{"formula": "BiSbAs2", "sg": "R3m", "case": "+1% uniaxial strain along [1-100]", "xc": "r2SCAN+rVV10", "atomic volume [Å^3/atom]": 28.3}
{"formula": "rutile-type CaBr2", "sg": "P42/mnm", "experiment": "CaBr2 (Pnnm): volume = 32.74 Å³/atom (diffraction)", "xc": "r2SCAN", "atomic volume [Å^3/atom]": 33.8}
{"formula": "ZrAg5", "sg": "P4/mmm", "xc": "EAM (force field)", "atomic volume [Å^3/atom]": 18.2}
{"formula": "AuCuS", "sg": "Cmcm", "xc": "N12", "atomic volume [Å^3/atom]": 18.2}
{"formula": "ScZr2N3", "sg": "P-3m1", "xc": "SOGGA", "atomic volume [Å^3/atom]": 11.5}
{"formula": "Si", "sg": "C2/m", "experiment": "Si (Fd-3m): volume = 20.02 Å³/atom (298 K, diffraction)", "xc": "PET-OMat-S (machine-learned potential)", "atomic volume [Å^3/atom]": 21.2}
{"formula": "RhCuAl2", "sg": "P4/mmm", "xc": "LDA", "atomic volume [Å^3/atom]": 12.8}
{"formula": "La2NiCuC", "sg": "P4/mmm", "xc": "r2SCAN+rVV10", "atomic volume [Å^3/atom]": 20.3}
{"formula": "LaNiGa3", "sg": "I4mm", "xc": "AM05", "atomic volume [Å^3/atom]": 18.3}
{"formula": "RbZnP", "sg": "P63/mmc", "xc": "WC", "atomic volume [Å^3/atom]": 25.5}
{"formula": "YTl2BiSeS3", "sg": "Pm", "xc": "SevenNet-0 (machine-learned potential)", "atomic volume [Å^3/atom]": 28.1}
{"formula": "CaInSn4", "sg": "C2/m", "xc": "LDA", "remark": "doubtful: it relaxed to a cell whose proportions differ from the given one's by over 8%", "atomic volume [Å^3/atom]": 26.2}
{"formula": "PtAu3", "sg": "C2/m", "case": "+1.2% biaxial strain in the (001) plane", "xc": "PBEsol", "atomic volume [Å^3/atom]": 16.5}
{"formula": "TiPdNiIn", "sg": "F-43m", "xc": "MACE-MPA-0 (machine-learned potential)", "atomic volume [Å^3/atom]": 15.7}
{"formula": "KSnH", "sg": "Ama2", "case": "-1% biaxial strain in the (001) plane", "xc": "HSE06", "atomic volume [Å^3/atom]": 27.9}
{"formula": "Ag2HgSnSe3S", "sg": "Cm", "xc": "r2SCAN", "atomic volume [Å^3/atom]": 27.2}
{"formula": "Cu2Te2S", "sg": "C2/m", "case": "-3% biaxial strain in the (001) plane", "xc": "HSE06", "atomic volume [Å^3/atom]": 22.4}
{"formula": "AgAu5TaNbS8", "sg": "P-4m2", "xc": "r2SCAN", "atomic volume [Å^3/atom]": 26.3}
{"formula": "GaAl4N5", "sg": "I-4", "case": "at 2.5 GPa", "xc": "PET-MAD-S 1.6 (machine-learned potential)", "atomic volume [Å^3/atom]": 10.5}
{"formula": "SrSnTe2", "sg": "R-3m", "xc": "r2SCAN", "atomic volume [Å^3/atom]": 35.5}
{"formula": "GeSn8C", "sg": "R3m", "xc": "r2SCAN+rVV10", "atomic volume [Å^3/atom]": 29.7}
{"formula": "NiAgIn4", "sg": "P4/mmm", "case": "at 3 GPa", "xc": "PET-OMat-S (machine-learned potential)", "atomic volume [Å^3/atom]": 21.5}
{"formula": "TaNbSiGe", "sg": "Pmm2", "xc": "r2SCAN", "atomic volume [Å^3/atom]": 16.4}
{"formula": "SnPbSeTe", "sg": "C2", "xc": "optB86b-vdW", "atomic volume [Å^3/atom]": 31.1}